DFT results

We ran HSE06 on Ag3AsS4 in #31 and found that its volume per atom is 23.1 Å³/atom. As measured, it has a volume of 22.33 Å³/atom (diffraction).
When Bi4O7 in #2 is calculated with HSE06+D3, the volume per atom is 15.0 Å³/atom. Experimentally, it has a volume of 15.47 Å³/atom (diffraction).
We ran r²SCAN on beta-Mn-type Mo3Co2N and found that its volume per atom is 12.2 Å³/atom. Measurements on it find a volume of 12.34 Å³/atom (diffraction).
When hcp Ba in #194 is calculated with r²SCAN, the volume per atom is 66.1 Å³/atom. As measured, Ba (Im-3m) has a volume of 62.50 Å³/atom (5 K, diffraction).
When LaNbO3(TeO3) in #2 is calculated with r²SCAN, the volume per atom is 14.6 Å³/atom. In the lab, it shows a volume of 14.45 Å³/atom (diffraction).
We ran r²SCAN on Sc2SbS in #166 and found that its volume per atom is 21.3 Å³/atom.
We ran r²SCAN on Hf12Sn3IrO32 in C2 and found that its volume per atom is 12.1 Å³/atom.
When Be8Si8BiSb15 in C2 is calculated with HSEsol, the volume per atom is 24.0 Å³/atom.
We ran r²SCAN on LiLa2MoO6 in #14 and found that its volume per atom is 12.5 Å³/atom. In the lab, it shows a volume of 12.54 Å³/atom (295 K, diffraction).
We ran PBEsol on Ti2CSb in #194 and found that its volume per atom is 14.5 Å³/atom.
We ran r²SCAN on AgGaSnSe4 in #82 and found that its volume per atom is 27.5 Å³/atom.
We ran r²SCAN on Ba3W2O9 in R-3c and found that its volume per atom is 14.9 Å³/atom. When it is measured, the volume is 14.80 Å³/atom (diffraction).
When Ba7Cu24SnO32 in #42 is calculated with r2SCAN+U, the volume per atom is 15.0 Å³/atom.
We ran r²SCAN on SrMg31Ru32P32 in #8 and found that its volume per atom is 14.7 Å³/atom.
When HfZr2 in #191 is calculated with r²SCAN, the volume per atom is 22.6 Å³/atom.
When Ca4Sb2S in #122 is calculated with r2SCAN+rVV10, the volume per atom is 27.9 Å³/atom.